| Formula | Space group | Case | Method | Remark | E_form [eV per atom] | expt. |
|---|---|---|---|---|---|---|
| CoAuCu2In8 | I4/mmm | - | HSE06 | - | -0.04 | - |
| Cr5Co | Cmmm | - | r2SCAN | doubtful: it includes the strain energy of another functional's geometry | 0.15 | - |
| Pb3Zn2SeTe4 | R3m | - | PBEsol | - | -0.29 | - |
| Ge3S5Te | P3m1 | - | TM | doubtful: it includes the strain energy of another functional's geometry | -0.28 | - |
| LiGe2P3 | Cm | - | PET-OMat-S (machine-learned potential) | - | -0.12 | - |
| SnSi7C2Ge6 | R3m | - | HSE06 | doubtful: it includes the strain energy of another functional's geometry | 0.26 | - |
| La3Li2Sn2 | Immm | - | r2SCAN | - | -0.60 | - |
| carbon ditelluride | Pnma | - | rVV10 | - | 1.08 | - |
| Pb4S2SeTe | I-42m | - | SCAN | doubtful: it includes the strain energy of another functional's geometry | -0.32 | - |
| V2PtNi3 | P4/mmm | - | PBEsol | - | -0.16 | - |
| FeCo3B2 | Fmm2 | - | PET-OMat-S (machine-learned potential) | - | -0.27 | - |
| CuAl2SbSe2 | I-4m2 | - | r2SCAN | - | -0.52 | - |
| MnFe5CoGe | P2/m | P2/m order with 29% unlike pairs | r2SCAN | doubtful | -0.03 | - |
| Pt4TiSSe9 | P3m1 | - | r2SCAN+rVV10 | - | -0.63 | - |
| chalcopyrite silver indium ditelluride | - | - | SCAN | doubtful: it includes the strain energy of another functional's geometry | -0.31 | formation enthalpy = -115.1 kJ/mol (powder, 298 K, solid-state EMF at 420-489 K) |
| WTa2S4Se2 | P-6m2 | - | r2SCAN+D3(BJ) | - | -1.04 | - |
| Y3ScGeBiS2 | Pm | - | HSE06 | - | -1.55 | - |
| MnRhNiAl | Pmmm | - | HSE06 | doubtful: it relaxed to a cell whose proportions differ from the given one's by over 8% | -0.79 | - |
| HgIn4As4Te | R3m | - | LDA | doubtful: it includes the strain energy of another functional's geometry | -0.19 | - |
| TaZrAl4 | F-43m | - | PBEsol | - | -0.35 | - |
| Cs2RbTl3I6 | C2/m | - | PBEsol | - | -1.20 | - |
| MgPb2SnTe3S | Pm | - | PBEsol | - | -0.50 | - |
| P2S3 | Pnma | - | r2SCAN+D3(BJ) | doubtful: it includes the strain energy of another functional's geometry | -0.09 | P2S3 (phase not stated): formation enthalpy = -19.2 kcal/mol (relative to white phosphorus) |
| CoIrNiSi6 | P3m1 | - | vdW-DF-cx | doubtful: it includes the strain energy of another functional's geometry | -0.44 | - |